{"compound": "orthorhombic SiGe", "space_group": "No. 51", "system": "+4.5% equibiaxial strain in (010)", "method": "PET-OMat-S (machine-learned potential)", "strain energy per atom [meV atom⁻¹]": 42.95, "average in-plane stress (σ_xx + σ_yy)/2 (tensile > 0) [GPa]": 6.460}
{"compound": "monoclinic Cd₃NCl₂I", "space_group": "No. 6", "method": "r2SCAN+rVV10", "lowest Γ-point phonon frequency excluding acoustic modes (imaginary reported as negative) [cm-1]": 16.10}
{"compound": "tetragonal Ag₂Au₃Zn", "space_group": "No. 123", "system": "constrained to the Ag₂Pd₃Zn lattice", "method": "PBEsol", "calculated band gap [eV]": 0.00}
{"compound": "trigonal Cd₃Hg₃Se₅Te", "space_group": "No. 156", "system": "-0.5% equibiaxial strain in (10-10)", "method": "r2SCAN", "lowest Γ-point phonon frequency excluding acoustic modes (imaginary reported as negative) [cm-1]": 14.97}
{"compound": "monoclinic Zn₂HgAsI₃", "space_group": "No. 6", "system": "ε_biax = +2.4% in the (010) plane, all other strains zero", "method": "PET-OMAD-S (machine-learned potential)", "remark": "without LO-TO splitting", "highest phonon wavenumber at q = 0 (without LO–TO splitting) [cm-1]": 247}
{"compound": "TlNbOBr4", "space_group": "C2", "system": "at 3 GPa", "method": "r2SCAN+rVV10", "volume per atom [Å³ per atom]": 24.4}
{"compound": "hexagonal La2O3", "space_group": "P-3m1", "system": "+1.5% uniaxial strain along [1-100]", "method": "LDA", "volume per atom [Å³ per atom]": 15.6, "experimental value": "unstrained La2O3 (Ia-3): volume 18.62 Å³/atom (diffraction)"}
{"compound": "cubic Ti₆PdSn", "space_group": "No. 200", "method": "PET-OMAD-S (machine-learned potential)", "longitudinal acoustic velocity (polycrystalline average) [km s⁻¹]": 5.495, "transverse acoustic velocity v_T in polycrystalline form [km s⁻¹]": 2.909, "θ_D^el [K]": 381.5}
{"compound": "tetragonal ZnCdS₂", "space_group": "No. 123", "method": "r2SCAN", "remark": "doubtful: the cell and its end members may not have kept one structure", "CdS–ZnS mixing energy (Fm-3m endmembers as reference) [meV atom⁻¹]": 58.98}
{"compound": "tetragonal Nb₃Ru", "space_group": "No. 123", "method": "PET-OMAD-S (machine-learned potential)", "stiffness matrix element C44 [GPa]": 49.28, "Voigt-Reuss-Hill Poisson ratio ν_VRH": 0.360, "longitudinal acoustic velocity (polycrystalline average) [km s⁻¹]": 5.253, "transverse acoustic velocity v_T in polycrystalline form [km s⁻¹]": 2.453, "θ_D^el [K]": 323.5}
{"compound": "cubic Pd₇Te", "space_group": "No. 225", "method": "PET-MAD-S 1.6 (machine-learned potential)", "lowest Γ-point phonon frequency excluding acoustic modes (imaginary reported as negative) [cm-1]": 35.39}
{"compound": "tetragonal SrZn₂CdGa", "space_group": "No. 107", "method": "r2SCAN-L", "density of states N(E) averaged over approximately E_F ± 0.2 eV [states/eV per atom]": 0.438}
{"compound": "monoclinic SnSi₆C", "space_group": "No. 8", "method": "r2SCAN", "cell length a [Å]": 12.30, "lattice parameter b [Å]": 3.711, "unit cell dimension c [Å]": 6.595, "crystallographic density D_x [g/cm^3]": 3.350, "mean nearest-neighbour (NN) spacing [Å]": 2.168, "conventional-cell β [deg]": 99.66}
{"compound": "RePt3", "space_group": "I4/mmm", "method": "LDA", "formation energy [eV per atom]": -0.07}
{"compound": "CsRbH2I4", "space_group": "I422", "method": "r2SCAN+D4", "formation energy [eV per atom]": -1.06}
{"compound": "wolframite-type GaTaO4", "space_group": "P2/c", "system": "+1% uniaxial strain along [100]", "method": "LDA", "calculated band gap [eV]": 3.42, "experimental value": "unstrained GaTaO4 (P2/c): band gap 4.61 eV (powder, diffuse reflectance)"}
{"compound": "triclinic K₄CuP₂S₈", "space_group": "No. 2", "method": "HSE06", "volume per atom [Å³ per atom]": 27.3}
{"compound": "hexagonal Zr₃Pt₂PdZn₃", "space_group": "No. 189", "method": "HSE06", "density of states N(E) averaged over approximately E_F ± 0.2 eV [states/eV per atom]": 0.518}
{"compound": "monoclinic NaBO₂", "space_group": "No. 15", "system": "constrained to the AgBO₂ lattice", "method": "LDA", "calculated band gap [eV]": 3.69}
{"compound": "monoclinic TiGeO₄", "space_group": "No. 12", "method": "r2SCAN", "volume per atom [Å³ per atom]": 10.9}
{"compound": "wurtzite GaP", "space_group": "No. 186", "system": "+0.8% uniaxial deformation along [11-20]", "method": "HSE06", "calculated band gap [eV]": 2.11, "experimental value": "GaP (P63mc): band gap 2.19 eV (nanostructure, film, 10 K, photoluminescence excitation)"}
{"compound": "orthorhombic Mg₃ZnO₄", "space_group": "No. 65", "method": "HSE06", "calculated E_g (direct) [eV]": 5.336}
{"compound": "anatase (TiO₂)", "method": "LDA (VWN)", "calculated band gap [eV]": 2.03, "experimental value": "band gap 3.2 eV (anatase, bulk value)"}
{"compound": "orthorhombic MgHgBeS₃", "space_group": "No. 44", "system": "-3% equibiaxial strain in (001)", "method": "HSEsol+SOC", "remark": "without LO-TO splitting", "highest phonon wavenumber at q = 0 (without LO–TO splitting) [cm-1]": 575}
{"compound": "orthorhombic As₄Se₃", "space_group": "No. 62", "method": "r2SCAN+D3(BJ)", "lowest Γ-point phonon frequency excluding acoustic modes (imaginary reported as negative) [cm-1]": 20.77}
{"compound": "tetragonal BSi₂Sb", "space_group": "No. 122", "method": "SevenNet-0 (machine-learned potential)", "volume per atom [Å³ per atom]": 19.2}
{"compound": "HfS2", "space_group": "Pnma", "method": "HISS", "calculated E_g (direct) [eV]": 1.758}
{"compound": "tetragonal SrCa₂LaRh", "space_group": "No. 123", "system": "constrained to the SrCa₂LaNi lattice", "method": "PBEsol", "ρλ along the c-axis [10⁻¹⁶ Ω m²]": 19.71}
{"compound": "orthorhombic In₄GaP₅", "space_group": "No. 44", "method": "PBEsol", "volume per atom [Å³ per atom]": 24.3}
{"compound": "cubic RbCaIrH₆", "space_group": "No. 216", "method": "HSE06", "bulk modulus B_0 [GPa]": 37}
{"compound": "Ti3S3Se2Te", "space_group": "R3", "system": "at 0.5 GPa", "method": "rVV10", "volume per atom [Å³ per atom]": 21.8}
{"compound": "tetragonal Ag₂InGaSe₄", "space_group": "No. 121", "method": "SevenNet-l3i5 (machine-learned potential)", "bulk modulus B_0 [GPa]": 46}